[PBEsol] rhombohedral Co3PtPd intermetallic (R3m), (11-20) slab, 9.2 Å film: ⟨dNN⟩ = 2.433 Å, film thickness measured between the outermost atomic centers = 8.009 Å, shortest interatomic distance = 2.284 Å
[PBEsol] tetragonal copper cadmium oxide (Cu2CdO4) (I4_1/a), Cl-for-O substitution (ClO), 1 in 16: theoretical largest spacing between adjacent energy levels near the Fermi level = 0.229 eV, theoretical occupied-unoccupied gap = 0.000 eV
[HSE06] orthorhombic Al3GaP3As (Amm2): theoretical largest spacing between adjacent energy levels near the Fermi level = 1.956 eV, theoretical occupied-unoccupied gap = 1.956 eV
[HSE06] beta-strontium cyanamide: a-axis length = 3.984 Å, c-axis lattice parameter = 15.06 Å, crystallographic density Dx = 3.072 g/cm³, ⟨dNN⟩ = 1.578 Å, shortest interatomic distance = 1.225 Å [experiment: a = 3.973, c = 15.028 Å (293 K, diffraction)]
[PBEsol] hexagonal calcium tungsten nitride (Ca3WN3) (P6_3/m), (0001) slab, 5.0 Å film: work function φ = 2.8 eV
[r2SCAN+D3(BJ)] orthorhombic beryllium zinc sulfide (BeZnS2) (Pmc2_1), (010) slab, 12.5 Å film: conduction band minimum below the vacuum level = 2.7 eV
[r2SCAN] tetragonal barium tantalum oxide (Ba2Ta5O9) (P4/mmm), S-for-O substitution (SO) (site 1 of 4), 1 in 18 (remark: doubtful: two programs disagree under PBEsol): substitution energy = 5.7 eV
[r2SCAN+SOC] orthorhombic La3AuAg3 intermetallic (Imm2) (remark: doubtful: it includes the strain energy of another functional's geometry): E_form = -0.4 eV/atom
[r2SCAN] LaCoPdSb2 (Cmme), Mn substituting for Co, 1 in 6 (remark: doubtful): density of states N(E) averaged over approximately EF ± 0.4 eV = 0.481 states/eV per atom, spin polarization around the Fermi energy = -2.71 %, total spin magnetic moment of the cell = 2.988 μB, largest on-site spin moment = 3.649 μB
[optB88-vdW] In2Bi2Se5 (P-3m1), neutral In-on-Se antisite (next to 3 Bi and 3 In), 36-atom cell: theoretical occupied-unoccupied gap = 0.000 eV
[PBEsol] tetragonal Hf3FeRh2 intermetallic (P4/mmm): incompressibility = 179 GPa
[r2SCAN] orthorhombic indium aluminum nitride (In3AlN4) (Pmm2), Pb-for-In substitution (PbIn) (site 2 of 2), 1 in 12: a-axis length = 3.409 Å, b = 6.924 Å, c-axis lattice parameter = 4.852 Å, ⟨dNN⟩ (dopant site, 4-fold coordination) = 2.245 Å, atomic volume change ΔΩ/Ω0 = 1.342 %